Relaxed structures from a DFT study of Rh on Bi's site in Bi2Se3 (R-3m)

They can include metastable forms and reference structures, such as a clean host or a free molecule. Learned potentials proposed many of the starting structures, and made any amorphous part.

A periodic cell (Bi19RhSe30), relaxed in r2SCAN+rVV10 with forces of up to 0.12 eV/Å left:
50
Lattice="-10.3616 3.5894 0 -4.1447 -4.7858 -9.76 -6.217 -5.9823 9.76" pbc="T T T"
Se -4.157 -4.782 -9.743
Bi -12.415 -2.389 -7.772
Bi -8.291 -2.408 -7.79
Se -14.524 -3.587 -6.268
Se -10.341 -3.616 -6.243
Se -6.247 -3.613 -6.243
Se -12.406 0.047 -6.235
Se -16.593 -4.811 -3.48
Se -12.463 -4.802 -3.456
Se -8.298 -4.803 -3.461
Se -14.513 -1.214 -3.475
Se -6.233 -1.195 -3.465
Se -10.313 -1.217 -3.445
Bi -18.669 -5.97 -1.897
Bi -14.53 -5.992 -1.929
Bi -10.372 -5.994 -1.892
Bi -6.221 -5.994 -1.916
Bi -12.446 -2.408 -1.904
Bi -8.297 -2.389 -1.921
Bi -4.138 -2.387 -1.94
Bi -10.352 1.224 -1.908
Se -16.593 -7.176 0.021
Se -12.442 -7.181 0.018
Se -8.309 -7.203 0.008
Se -10.353 -3.583 0.002
Se -8.301 0.004 0.015
Se -4.161 0 -0.003
Se -5.991 -3.711 0.133
Se -14.487 -3.346 0.15
Se -12.649 -0.114 0.139
Rh -14.502 -1.193 1.605
Bi -8.231 -4.778 1.939
Bi -16.537 -4.733 1.935
Bi -12.449 -4.741 1.931
Bi -6.205 -1.268 1.929
Bi -2.098 -1.258 1.924
Bi -10.426 -1.201 1.93
Bi -10.369 -8.359 2.009
Se -5.856 -5.769 3.174
Se -4.149 -2.8 3.168
Se -12.794 -2.193 3.171
Se -14.495 -5.956 3.489
Se -10.332 -5.938 3.528
Se -8.309 -2.408 3.489
Se -8.252 -7.169 6.273
Se -14.565 -3.621 6.294
Se -6.222 -3.592 6.289
Se -10.403 -3.539 6.287
Bi -12.462 -4.787 7.88
Bi -8.289 -4.767 7.859

A periodic cell (Bi19RhSe30, charge +2), relaxed in r2SCAN+rVV10 with forces of up to 0.13 eV/Å left:
50
Lattice="-10.3616 3.5894 0 -4.1447 -4.7858 -9.76 -6.217 -5.9823 9.76" pbc="T T T"
Bi -8.278 -2.479 -7.782
Bi -12.372 -2.327 -7.725
Se -10.329 -3.626 -6.226
Se -6.215 -3.617 -6.235
Se -14.493 -3.536 -6.241
Se -12.377 0.084 -6.222
Se -16.594 -4.803 -3.492
Se -12.467 -4.808 -3.461
Se -8.307 -4.787 -3.488
Se -14.489 -1.209 -3.509
Se -10.308 -1.218 -3.458
Se -6.224 -1.174 -3.482
Bi -12.5 -2.374 -1.972
Bi -8.29 -2.401 -1.975
Bi -18.663 -5.956 -1.891
Bi -14.532 -5.957 -1.942
Bi -10.366 -6.012 -1.913
Bi -6.235 -5.989 -1.931
Bi -4.131 -2.374 -1.944
Bi -10.395 1.22 -1.914
Se -10.368 -10.745 0
Se -12.435 -7.156 0.031
Se -8.281 -7.175 0.011
Se -4.135 -0.016 -0.025
Se -16.592 -7.155 0.059
Se -6.007 -3.68 0.088
Se -10.264 -3.626 0.126
Se -14.495 -3.321 0.106
Se -12.625 -0.104 0.117
Se -8.43 -0.027 0.136
Rh -14.505 -1.105 1.497
Bi -12.562 -4.855 1.907
Bi -16.507 -4.826 1.886
Bi -8.409 -4.675 1.859
Bi -6.157 -1.252 1.914
Bi -2.059 -1.215 1.908
Bi -10.287 -1.028 1.899
Bi -10.354 -8.358 1.986
Se -4.122 -2.755 3.116
Se -15.705 -2.301 3.327
Se -13.358 -2.343 3.355
Se -14.523 -6.056 3.492
Se -10.388 -5.899 3.474
Se -8.306 -2.347 3.451
Se -8.226 -7.139 6.241
Se -6.21 -3.585 6.266
Se -10.437 -3.544 6.273
Se -14.551 -3.659 6.379
Bi -12.388 -4.777 7.841
Bi -8.25 -4.78 7.844

A periodic cell (Bi19RhSe30, charge +2, atomic moments summing to 1.4 μB), relaxed in r2SCAN+rVV10 with forces of up to 0.11 eV/Å left:
50
Lattice="-10.3616 3.5894 0 -4.1447 -4.7858 -9.76 -6.217 -5.9823 9.76" pbc="T T T"
Se -4.162 -4.795 -9.735
Bi -12.411 -2.382 -7.779
Bi -8.292 -2.41 -7.785
Se -14.519 -3.581 -6.268
Se -10.338 -3.631 -6.234
Se -6.246 -3.617 -6.235
Se -12.419 0.047 -6.231
Se -16.594 -4.797 -3.497
Se -12.449 -4.793 -3.463
Se -8.277 -4.81 -3.479
Se -14.505 -1.212 -3.469
Se -10.311 -1.225 -3.465
Se -6.198 -1.195 -3.476
Bi -8.302 -2.389 -1.957
Bi -18.657 -5.964 -1.912
Bi -14.519 -6.001 -1.944
Bi -10.364 -6.003 -1.907
Bi -6.223 -5.997 -1.919
Bi -12.439 -2.414 -1.904
Bi -4.14 -2.395 -1.923
Bi -10.337 1.229 -1.937
Se -16.584 -7.167 0.021
Se -12.444 -7.165 0.009
Se -8.311 -7.208 0.012
Se -10.334 -3.595 0.005
Se -8.296 0.005 0.011
Se -4.172 0.01 0.004
Se -5.987 -3.738 0.187
Se -14.492 -3.325 0.184
Se -12.662 -0.123 0.172
Rh -14.507 -1.184 1.649
Bi -16.556 -4.76 1.93
Bi -12.458 -4.754 1.937
Bi -8.262 -4.771 1.934
Bi -6.224 -1.251 1.937
Bi -10.413 -1.182 1.916
Bi -2.087 -1.243 1.94
Bi -10.375 -8.368 2.003
Se -5.879 -5.773 3.165
Se -4.168 -2.784 3.187
Se -12.77 -2.181 3.174
Se -14.497 -5.953 3.504
Se -10.338 -5.931 3.529
Se -8.338 -2.39 3.487
Se -8.286 -7.192 6.281
Se -14.556 -3.617 6.264
Se -6.231 -3.611 6.276
Se -10.384 -3.539 6.277
Bi -12.444 -4.782 7.863
Bi -8.29 -4.772 7.864

A periodic cell (Bi19RhSe30, charge +4), relaxed in r2SCAN+rVV10 with forces of up to 0.12 eV/Å left:
50
Lattice="-10.3616 3.5894 0 -4.1447 -4.7858 -9.76 -6.217 -5.9823 9.76" pbc="T T T"
Se -4.157 -4.78 -9.749
Bi -8.281 -2.475 -7.81
Bi -12.375 -2.3 -7.717
Se -6.226 -3.629 -6.254
Se -10.336 -3.617 -6.214
Se -14.511 -3.515 -6.241
Se -12.396 0.114 -6.231
Se -16.611 -4.772 -3.508
Se -12.492 -4.789 -3.502
Se -8.315 -4.78 -3.521
Se -14.537 -1.203 -3.5
Se -10.313 -1.23 -3.469
Se -6.166 -1.209 -3.461
Bi -14.526 -5.954 -1.957
Bi -10.368 -6.013 -1.96
Bi -12.527 -2.388 -1.991
Bi -8.309 -2.414 -1.985
Bi -6.257 -5.985 -1.933
Bi -18.663 -5.946 -1.909
Bi -4.125 -2.393 -1.922
Bi -10.393 1.198 -1.918
Se -12.459 -7.166 -0.006
Se -8.323 -7.188 -0.01
Se -4.119 -0.007 -0.025
Se -16.606 -7.159 0.054
Se -10.248 -3.623 0.126
Se -14.529 -3.258 0.103
Se -5.977 -3.66 0.156
Se -12.585 -0.138 0.199
Se -8.392 -0.034 0.175
Rh -14.5 -1.041 1.538
Bi -12.573 -4.855 1.87
Bi -16.507 -4.826 1.878
Bi -8.437 -4.71 1.881
Bi -6.181 -1.238 1.95
Bi -2.029 -1.195 1.897
Bi -10.249 -1.053 1.929
Bi -10.362 -8.344 1.968
Se -4.1 -2.736 3.124
Se -13.334 -2.352 3.367
Se -15.676 -2.311 3.352
Se -14.521 -6.062 3.473
Se -10.438 -5.889 3.468
Se -8.244 -2.373 3.487
Se -8.226 -7.184 6.244
Se -6.207 -3.6 6.238
Se -10.41 -3.527 6.265
Se -14.552 -3.678 6.38
Bi -12.365 -4.781 7.838
Bi -8.254 -4.794 7.834

A periodic cell (Bi19RhSe30, charge +4, atomic moments summing to 1.4 μB), relaxed in r2SCAN+rVV10:
50
Lattice="-10.3616 3.5894 0 -4.1447 -4.7858 -9.76 -6.217 -5.9823 9.76" pbc="T T T"
Se -4.157 -4.782 -9.756
Bi -8.276 -2.483 -7.8
Bi -12.368 -2.307 -7.724
Se -6.203 -3.651 -6.256
Se -10.337 -3.656 -6.238
Se -14.503 -3.515 -6.247
Se -12.375 0.104 -6.223
Se -16.602 -4.784 -3.504
Se -12.472 -4.781 -3.471
Se -8.309 -4.781 -3.505
Se -10.337 -1.251 -3.465
Se -14.497 -1.209 -3.509
Se -6.197 -1.186 -3.48
Bi -14.53 -5.962 -1.957
Bi -12.524 -2.387 -1.969
Bi -8.298 -2.412 -1.991
Bi -10.349 -6.005 -1.919
Bi -6.246 -5.992 -1.946
Bi -18.654 -5.947 -1.896
Bi -4.132 -2.38 -1.946
Bi -10.398 1.213 -1.938
Se -12.451 -7.166 0.021
Se -8.289 -7.172 0.007
Se -4.133 -0.02 -0.019
Se -16.583 -7.149 0.065
Se -5.995 -3.681 0.13
Se -10.259 -3.622 0.136
Se -14.513 -3.263 0.112
Se -12.612 -0.128 0.153
Se -8.402 -0.028 0.158
Rh -14.497 -1.054 1.519
Bi -12.572 -4.867 1.896
Bi -16.513 -4.832 1.899
Bi -8.44 -4.699 1.883
Bi -6.192 -1.235 1.911
Bi -2.022 -1.194 1.886
Bi -10.26 -1.04 1.922
Bi -10.347 -8.351 1.964
Se -4.114 -2.738 3.096
Se -15.691 -2.295 3.35
Se -13.354 -2.346 3.37
Se -14.529 -6.073 3.495
Se -10.433 -5.908 3.477
Se -8.274 -2.35 3.47
Se -8.241 -7.162 6.241
Se -6.199 -3.588 6.271
Se -10.426 -3.528 6.265
Se -14.548 -3.668 6.384
Bi -12.371 -4.783 7.845
Bi -8.261 -4.771 7.831

A periodic cell (Bi19RhSe30, charge +1, atomic moments summing to 0.7 μB), relaxed in r2SCAN+rVV10:
50
Lattice="-10.3616 3.5894 0 -4.1447 -4.7858 -9.76 -6.217 -5.9823 9.76" pbc="T T T"
Se -4.158 -4.784 -9.74
Bi -12.408 -2.391 -7.773
Bi -8.284 -2.412 -7.781
Se -14.516 -3.583 -6.265
Se -10.332 -3.617 -6.239
Se -6.234 -3.617 -6.237
Se -12.405 0.043 -6.233
Se -16.599 -4.805 -3.481
Se -12.45 -4.803 -3.454
Se -8.281 -4.808 -3.465
Se -14.498 -1.209 -3.47
Se -10.308 -1.221 -3.455
Se -6.213 -1.185 -3.482
Bi -18.67 -5.971 -1.899
Bi -14.53 -5.995 -1.937
Bi -10.364 -6.007 -1.897
Bi -6.22 -5.998 -1.915
Bi -12.442 -2.413 -1.902
Bi -8.293 -2.387 -1.943
Bi -4.144 -2.387 -1.929
Bi -10.341 1.227 -1.924
Se -16.583 -7.173 0.023
Se -12.437 -7.167 0.019
Se -8.298 -7.201 0.013
Se -10.339 -3.583 0.004
Se -8.31 0 0.007
Se -4.176 0.002 0
Se -5.992 -3.731 0.165
Se -14.476 -3.354 0.165
Se -12.68 -0.124 0.157
Rh -14.514 -1.212 1.622
Bi -16.547 -4.758 1.933
Bi -8.257 -4.758 1.924
Bi -12.455 -4.747 1.939
Bi -6.206 -1.254 1.931
Bi -2.094 -1.254 1.934
Bi -10.421 -1.174 1.917
Bi -10.368 -8.371 2.002
Se -5.885 -5.763 3.159
Se -4.16 -2.795 3.166
Se -12.783 -2.182 3.165
Se -14.488 -5.957 3.507
Se -10.316 -5.93 3.525
Se -8.343 -2.392 3.477
Se -8.278 -7.18 6.284
Se -14.571 -3.615 6.271
Se -6.233 -3.606 6.289
Se -10.401 -3.541 6.284
Bi -12.455 -4.776 7.869
Bi -8.292 -4.764 7.869

A periodic cell (Bi19RhSe30, charge +3, atomic moments summing to 0.7 μB), relaxed in r2SCAN+rVV10:
50
Lattice="-10.3616 3.5894 0 -4.1447 -4.7858 -9.76 -6.217 -5.9823 9.76" pbc="T T T"
Bi -8.274 -2.474 -7.806
Bi -12.369 -2.312 -7.733
Se -6.213 -3.618 -6.253
Se -10.332 -3.626 -6.234
Se -14.499 -3.521 -6.249
Se -12.375 0.098 -6.234
Se -16.604 -4.792 -3.509
Se -12.477 -4.801 -3.483
Se -8.307 -4.786 -3.509
Se -14.503 -1.2 -3.511
Se -10.299 -1.222 -3.469
Se -6.183 -1.193 -3.477
Bi -14.531 -5.957 -1.959
Bi -12.511 -2.388 -1.986
Bi -8.294 -2.411 -1.991
Bi -10.365 -6.014 -1.939
Bi -6.242 -5.993 -1.945
Bi -18.667 -5.948 -1.909
Bi -4.127 -2.385 -1.939
Bi -10.391 1.211 -1.927
Se -10.375 -10.75 -0.004
Se -16.599 -7.156 0.045
Se -12.443 -7.153 0.012
Se -8.294 -7.177 -0.005
Se -4.135 -0.009 -0.029
Se -5.991 -3.681 0.122
Se -10.257 -3.619 0.115
Se -14.501 -3.285 0.095
Se -8.414 -0.028 0.144
Se -12.601 -0.124 0.159
Rh -14.5 -1.061 1.507
Bi -12.57 -4.854 1.883
Bi -16.509 -4.828 1.873
Bi -8.435 -4.694 1.868
Bi -6.177 -1.237 1.919
Bi -2.037 -1.199 1.9
Bi -10.261 -1.036 1.913
Bi -10.354 -8.353 1.968
Se -4.121 -2.737 3.106
Se -15.708 -2.292 3.324
Se -13.365 -2.343 3.361
Se -14.521 -6.055 3.479
Se -10.414 -5.895 3.467
Se -8.275 -2.359 3.462
Se -8.237 -7.159 6.243
Se -6.218 -3.594 6.249
Se -10.431 -3.531 6.263
Se -14.556 -3.665 6.375
Bi -12.376 -4.776 7.837
Bi -8.257 -4.785 7.835

A periodic cell (Bi19RhSe30, charge +3, atomic moments summing to 2.1 μB), relaxed in r2SCAN+rVV10:
50
Lattice="-10.3616 3.5894 0 -4.1447 -4.7858 -9.76 -6.217 -5.9823 9.76" pbc="T T T"
Se -4.166 -4.793 -9.737
Bi -12.401 -2.381 -7.79
Bi -8.293 -2.409 -7.797
Se -14.526 -3.573 -6.286
Se -10.34 -3.647 -6.251
Se -6.237 -3.63 -6.25
Se -12.405 0.057 -6.246
Se -16.602 -4.789 -3.522
Se -12.45 -4.764 -3.467
Se -8.263 -4.804 -3.482
Se -14.497 -1.209 -3.484
Se -10.333 -1.235 -3.453
Se -6.208 -1.187 -3.495
Bi -14.525 -5.995 -1.972
Bi -8.297 -2.384 -1.952
Bi -4.143 -2.38 -1.95
Bi -10.344 1.25 -1.951
Bi -18.649 -5.957 -1.929
Bi -10.356 -5.995 -1.91
Bi -6.221 -5.99 -1.943
Bi -12.452 -2.398 -1.907
Se -16.581 -7.161 0.018
Se -12.45 -7.155 0.007
Se -8.307 -7.198 0.003
Se -10.331 -3.588 0.005
Se -8.285 0.018 0.006
Se -4.165 0.008 -0.006
Se -5.981 -3.736 0.167
Se -14.489 -3.308 0.198
Se -12.669 -0.113 0.168
Rh -14.498 -1.185 1.638
Bi -16.548 -4.76 1.937
Bi -8.257 -4.77 1.92
Bi -12.449 -4.746 1.934
Bi -10.408 -1.18 1.902
Bi -6.229 -1.243 1.916
Bi -2.07 -1.223 1.915
Bi -10.364 -8.361 1.982
Se -5.871 -5.774 3.167
Se -4.154 -2.787 3.156
Se -12.767 -2.178 3.177
Se -14.49 -5.952 3.494
Se -10.345 -5.929 3.512
Se -8.33 -2.383 3.469
Se -8.283 -7.17 6.263
Se -14.55 -3.616 6.254
Se -6.226 -3.605 6.274
Se -10.376 -3.531 6.26
Bi -12.441 -4.774 7.849
Bi -8.296 -4.76 7.857

A periodic cell (Bi37RhSe57, charge +1, atomic moments summing to 0.7 μB), relaxed in r2SCAN+rVV10:
95
Lattice="-4.1447 9.5717 -9.76 -14.5063 3.5894 0 -4.1447 11.9646 9.76" pbc="T T T"
Bi -16.587 11.954 -7.833
Bi -12.44 11.969 -7.825
Bi -8.297 11.957 -7.83
Se -4.145 7.167 -6.291
Se -14.509 10.766 -6.29
Se -10.362 10.759 -6.29
Se -6.216 10.756 -6.293
Se -16.572 14.354 -6.295
Se -12.415 14.373 -6.292
Se -8.277 14.372 -6.3
Se -10.358 5.98 -3.469
Se -6.204 5.98 -3.459
Se -16.584 9.561 -3.474
Se -12.426 9.567 -3.459
Se -8.277 9.572 -3.459
Se -4.139 9.581 -3.463
Se -14.495 13.162 -3.458
Se -6.198 13.157 -3.463
Se -16.583 16.745 -3.468
Se -12.447 16.744 -3.495
Se -8.309 16.764 -3.484
Se -10.315 13.143 -3.444
Bi -12.425 4.787 -1.921
Bi -8.286 4.794 -1.911
Bi -4.136 4.803 -1.908
Bi -14.496 8.365 -1.927
Bi -10.349 8.366 -1.913
Bi -6.205 8.367 -1.92
Bi -16.567 11.945 -1.937
Bi -12.431 11.944 -1.899
Bi -8.295 11.971 -1.942
Bi -18.647 15.562 -1.926
Bi -14.485 15.569 -1.941
Bi -10.343 15.57 -1.895
Bi -6.218 15.585 -1.92
Bi -16.579 19.167 -1.915
Bi -12.434 19.17 -1.912
Bi -8.291 19.165 -1.928
Se -0.008 0.011 0.007
Se -10.36 3.594 0.007
Se -6.212 3.608 0.011
Se -2.072 3.602 0.008
Se -12.431 7.182 0
Se -8.278 7.187 0.001
Se -14.488 10.76 -0.02
Se -10.338 10.766 0.002
Se -8.309 14.349 -0.001
Se -12.437 14.354 -0.001
Se -10.369 17.935 0.002
Se -18.671 17.956 -0.02
Se -14.521 17.951 -0.01
Se -20.743 21.534 -0.004
Se -16.583 21.541 -0.002
Se -12.449 21.523 0.008
Se -4.137 7.42 0.147
Se -16.798 14.233 0.129
Se -5.987 10.632 0.157
Rh -4.15 9.577 1.601
Bi -14.517 5.995 1.937
Bi -10.356 5.972 1.928
Bi -6.192 6.011 1.905
Bi -16.617 9.605 1.892
Bi -12.451 9.563 1.931
Bi -8.253 9.579 1.907
Bi -6.2 13.111 1.91
Bi -14.561 13.18 1.887
Bi -10.388 13.157 1.938
Bi -16.622 16.713 1.906
Bi -8.289 16.73 1.934
Bi -12.448 16.754 1.927
Bi -18.669 20.328 1.936
Bi -14.537 20.317 1.939
Bi -10.369 20.326 1.926
Se -16.914 12.174 3.12
Se -5.882 8.58 3.165
Se -18.66 15.163 3.151
Se -14.533 15.54 3.448
Se -14.516 8.41 3.47
Se -10.327 8.383 3.465
Se -12.507 11.971 3.459
Se -8.291 11.958 3.458
Se -6.202 15.521 3.475
Se -10.376 15.552 3.474
Se -16.615 19.114 3.477
Se -12.442 19.135 3.474
Se -14.526 10.79 6.294
Se -10.37 10.799 6.304
Se -6.23 10.799 6.297
Se -16.595 14.367 6.287
Se -12.443 14.368 6.302
Se -8.299 14.432 6.333
Se -18.657 17.922 6.29
Bi -14.515 13.18 7.841
Bi -10.377 13.186 7.869
Bi -6.206 13.178 7.866

A periodic cell (Bi37RhSe57), relaxed in r2SCAN+rVV10:
95
Lattice="-4.1447 9.5717 -9.76 -14.5063 3.5894 0 -4.1447 11.9646 9.76" pbc="T T T"
Se -4.148 9.58 -9.749
Bi -16.575 11.961 -7.817
Bi -12.426 11.984 -7.81
Bi -8.289 11.967 -7.815
Se -4.138 7.169 -6.267
Se -14.503 10.767 -6.267
Se -10.359 10.761 -6.267
Se -6.216 10.765 -6.265
Se -16.572 14.359 -6.263
Se -12.408 14.39 -6.252
Se -8.279 14.375 -6.277
Se -10.353 5.977 -3.483
Se -6.197 5.977 -3.473
Se -16.577 9.563 -3.48
Se -12.424 9.564 -3.482
Se -8.275 9.574 -3.473
Se -4.131 9.568 -3.489
Se -10.299 13.13 -3.454
Se -14.482 13.164 -3.474
Se -6.217 13.15 -3.476
Se -16.557 16.742 -3.482
Se -12.443 16.728 -3.461
Se -8.301 16.754 -3.485
Bi -12.423 4.774 -1.927
Bi -8.284 4.783 -1.919
Bi -4.132 4.781 -1.931
Bi -14.49 8.357 -1.932
Bi -10.353 8.366 -1.917
Bi -6.199 8.375 -1.925
Bi -12.416 11.939 -1.895
Bi -16.56 11.96 -1.934
Bi -8.279 11.958 -1.929
Bi -10.336 15.548 -1.883
Bi -18.64 15.553 -1.932
Bi -14.483 15.556 -1.944
Bi -6.222 15.563 -1.924
Bi -8.289 19.145 -1.934
Bi -16.579 19.153 -1.933
Bi -12.435 19.158 -1.91
Se -10.351 3.585 0.009
Se -6.206 3.596 0.005
Se -2.067 3.588 0.002
Se -12.429 7.173 0.002
Se -8.281 7.177 -0.005
Se -14.483 10.746 -0.016
Se -10.345 10.764 0.006
Se -12.434 14.349 0.003
Se -8.293 14.341 0.012
Se -14.514 17.941 -0.008
Se -10.356 17.932 0.014
Se -18.65 17.95 -0.016
Se -20.729 21.53 0.006
Se -16.573 21.541 0.003
Se -12.441 21.525 0.016
Se -4.13 7.417 0.145
Se -5.996 10.643 0.147
Se -16.776 14.231 0.139
Rh -4.14 9.566 1.61
Bi -6.174 6.034 1.916
Bi -16.604 9.615 1.917
Bi -8.223 9.571 1.923
Bi -6.186 13.096 1.918
Bi -14.566 13.155 1.915
Bi -16.609 16.688 1.908
Bi -12.442 16.736 1.94
Bi -8.274 16.723 1.95
Bi -14.53 20.313 1.95
Bi -10.361 20.331 1.942
Bi -14.508 6.001 1.952
Bi -10.343 5.987 1.957
Bi -12.418 9.563 1.968
Bi -10.382 13.14 1.96
Bi -18.655 20.318 1.951
Se -5.868 8.57 3.165
Se -16.914 12.155 3.161
Se -18.646 15.152 3.162
Se -14.508 8.406 3.507
Se -10.316 8.364 3.511
Se -12.471 11.95 3.508
Se -8.271 11.956 3.487
Se -14.528 15.534 3.477
Se -10.368 15.546 3.498
Se -6.189 15.519 3.503
Se -16.608 19.103 3.502
Se -12.437 19.133 3.495
Se -14.529 10.778 6.264
Se -10.352 10.78 6.281
Se -6.221 10.767 6.276
Se -16.582 14.35 6.266
Se -12.434 14.353 6.282
Se -8.283 14.408 6.304
Se -18.645 17.906 6.268
Bi -14.515 13.165 7.833
Bi -10.374 13.17 7.859
Bi -6.2 13.155 7.857

A periodic cell (Bi37RhSe57, charge +2), relaxed in r2SCAN+rVV10:
95
Lattice="-4.1447 9.5717 -9.76 -14.5063 3.5894 0 -4.1447 11.9646 9.76" pbc="T T T"
Se -4.147 9.574 -9.736
Bi -6.203 8.359 -7.796
Bi -8.294 11.867 -7.809
Bi -16.564 11.959 -7.794
Bi -12.441 11.955 -7.802
Se -8.299 14.269 -6.291
Se -12.38 14.376 -6.265
Se -4.128 7.175 -6.242
Se -10.373 10.728 -6.25
Se -6.21 10.741 -6.24
Se -14.499 10.756 -6.244
Se -16.553 14.355 -6.242
Se -10.357 5.976 -3.478
Se -6.206 5.974 -3.482
Se -16.57 9.555 -3.479
Se -12.425 9.551 -3.469
Se -8.295 9.576 -3.478
Se -4.121 9.563 -3.504
Se -14.443 13.144 -3.491
Se -6.223 13.159 -3.474
Se -16.548 16.752 -3.509
Se -10.317 13.118 -3.416
Se -12.432 16.713 -3.45
Se -8.352 16.695 -3.389
Bi -4.14 4.788 -1.961
Bi -14.519 15.591 -1.974
Bi -12.432 4.776 -1.905
Bi -8.288 4.776 -1.919
Bi -14.499 8.346 -1.912
Bi -10.337 8.328 -1.918
Bi -6.204 8.378 -1.947
Bi -16.585 11.948 -1.936
Bi -12.489 11.915 -1.949
Bi -8.249 11.961 -1.944
Bi -18.641 15.542 -1.942
Bi -10.322 15.544 -1.851
Bi -6.195 15.543 -1.86
Bi -12.429 19.147 -1.906
Bi -16.573 19.16 -1.936
Bi -8.285 19.162 -1.879
Se -10.348 3.589 0.024
Se -6.202 3.602 0.027
Se -2.075 3.605 0.041
Se -12.431 7.176 0.031
Se -8.261 7.188 0.016
Se -14.503 10.747 0.015
Se -8.328 14.337 0.037
Se -18.64 17.948 -0.016
Se -14.497 17.936 -0.034
Se -10.377 17.918 0.037
Se -20.732 21.525 0.027
Se -16.569 21.531 0.004
Se -12.438 21.499 0.007
Se -4.121 7.432 0.089
Se -10.25 10.716 0.148
Se -6.015 10.667 0.104
Se -16.747 14.25 0.106
Se -12.565 14.267 0.161
Rh -4.131 9.649 1.489
Bi -6.153 5.898 1.864
Bi -16.681 9.499 1.878
Bi -8.389 9.636 1.86
Bi -6.194 13.127 1.898
Bi -14.447 13.239 1.888
Bi -16.579 16.719 1.889
Bi -14.497 5.979 1.979
Bi -10.345 5.982 1.95
Bi -12.506 9.56 1.993
Bi -8.255 16.739 1.98
Bi -12.422 16.802 2.003
Bi -18.651 20.317 1.969
Bi -14.54 20.309 1.954
Bi -10.34 13.194 2.063
Se -18.638 15.204 3.087
Se -5.359 8.443 3.302
Se -17.514 12.01 3.343
Se -14.565 8.386 3.526
Se -10.351 8.397 3.489
Se -12.473 11.984 3.52
Se -8.262 11.956 3.512
Se -6.181 15.513 3.518
Se -14.517 15.554 3.493
Se -16.604 19.096 3.512
Se -12.439 19.162 3.535
Se -10.359 15.591 3.56
Se -14.562 10.775 6.28
Se -10.351 10.784 6.27
Se -6.198 10.766 6.282
Se -16.6 14.341 6.292
Se -12.441 14.351 6.292
Se -8.283 14.393 6.3
Se -18.645 17.909 6.284
Bi -10.369 13.141 7.84
Bi -6.207 13.135 7.834
Bi -14.516 13.166 7.849

A periodic cell (Bi19RhSe30, charge +2), relaxed in HSE06:
50
Lattice="-10.3616 3.5894 0 -4.1447 -4.7858 -9.76 -6.217 -5.9823 9.76" pbc="T T T"
Bi -8.272 -2.481 -7.802
Bi -12.363 -2.328 -7.748
Se -10.326 -3.616 -6.276
Se -6.212 -3.616 -6.279
Se -14.482 -3.525 -6.281
Se -12.382 0.076 -6.27
Se -14.481 -1.215 -3.468
Se -16.592 -4.791 -3.44
Se -12.476 -4.803 -3.42
Se -8.305 -4.773 -3.447
Se -10.308 -1.221 -3.418
Se -6.222 -1.168 -3.435
Bi -12.507 -2.371 -1.955
Bi -8.29 -2.401 -1.966
Bi -14.537 -5.954 -1.933
Bi -10.366 -6.011 -1.904
Bi -6.24 -5.983 -1.91
Bi -18.666 -5.948 -1.874
Bi -4.137 -2.379 -1.911
Bi -10.394 1.223 -1.903
Se -10.375 -10.738 -0.012
Se -8.281 -7.176 0.004
Se -12.43 -7.144 0.03
Se -4.132 -0.017 -0.024
Se -16.593 -7.142 0.058
Se -5.992 -3.683 0.096
Se -10.255 -3.629 0.125
Se -14.499 -3.319 0.104
Se -12.628 -0.109 0.115
Se -8.433 -0.031 0.136
Rh -14.499 -1.118 1.492
Bi -8.43 -4.664 1.839
Bi -12.568 -4.864 1.885
Bi -16.504 -4.839 1.866
Bi -6.147 -1.263 1.892
Bi -2.062 -1.227 1.89
Bi -10.267 -1.012 1.878
Bi -10.357 -8.359 1.963
Se -4.125 -2.756 3.074
Se -13.377 -2.358 3.334
Se -15.695 -2.314 3.306
Se -14.52 -6.055 3.448
Se -10.393 -5.904 3.427
Se -8.296 -2.341 3.406
Se -8.233 -7.144 6.296
Se -6.221 -3.585 6.318
Se -10.446 -3.546 6.331
Se -14.553 -3.656 6.408
Bi -12.39 -4.774 7.851
Bi -8.244 -4.795 7.866

A periodic cell (Bi19RhSe30, charge +1, net moment 1 μB), relaxed in HSE06:
50
Lattice="-10.3616 3.5894 0 -4.1447 -4.7858 -9.76 -6.217 -5.9823 9.76" pbc="T T T"
Se -4.164 -4.783 -9.749
Bi -12.405 -2.398 -7.801
Bi -8.281 -2.41 -7.799
Se -14.519 -3.59 -6.316
Se -10.333 -3.611 -6.291
Se -6.232 -3.613 -6.285
Se -12.405 0.035 -6.282
Se -16.596 -4.797 -3.427
Se -12.455 -4.797 -3.409
Se -8.275 -4.799 -3.417
Se -14.494 -1.206 -3.43
Se -10.3 -1.226 -3.417
Se -6.204 -1.186 -3.441
Bi -18.673 -5.968 -1.881
Bi -14.532 -5.996 -1.919
Bi -10.37 -5.999 -1.879
Bi -6.226 -5.99 -1.902
Bi -12.442 -2.413 -1.883
Bi -8.293 -2.377 -1.929
Bi -4.145 -2.389 -1.907
Bi -10.341 1.231 -1.91
Se -16.588 -7.174 0.019
Se -12.432 -7.167 0.015
Se -8.292 -7.2 0.009
Se -10.333 -3.584 0.002
Se -8.312 0.002 -0.003
Se -4.183 0.001 0
Se -5.991 -3.733 0.167
Se -14.47 -3.344 0.172
Se -12.683 -0.132 0.159
Rh -14.516 -1.208 1.6
Bi -16.545 -4.76 1.919
Bi -8.249 -4.761 1.915
Bi -12.456 -4.736 1.926
Bi -6.204 -1.26 1.91
Bi -2.096 -1.265 1.916
Bi -10.424 -1.183 1.897
Bi -10.366 -8.373 1.984
Se -5.888 -5.773 3.114
Se -4.164 -2.786 3.12
Se -12.777 -2.181 3.124
Se -8.334 -2.402 3.435
Se -14.481 -5.949 3.469
Se -10.309 -5.936 3.484
Se -8.297 -7.188 6.334
Se -14.578 -3.623 6.318
Se -6.245 -3.604 6.347
Se -10.401 -3.535 6.339
Bi -12.458 -4.781 7.891
Bi -8.293 -4.766 7.893
